Calculated properties

Calculations on half-Heusler TiPtSn with PBE+D3 yield a formation energy per atom of -0.79 eV/atom.

With HSE06+D3, we obtain for pyrochlore Y2Ti2O7 an a of 9.993 Å. In experiments on it, a = 10.099 Å (293 K, diffraction).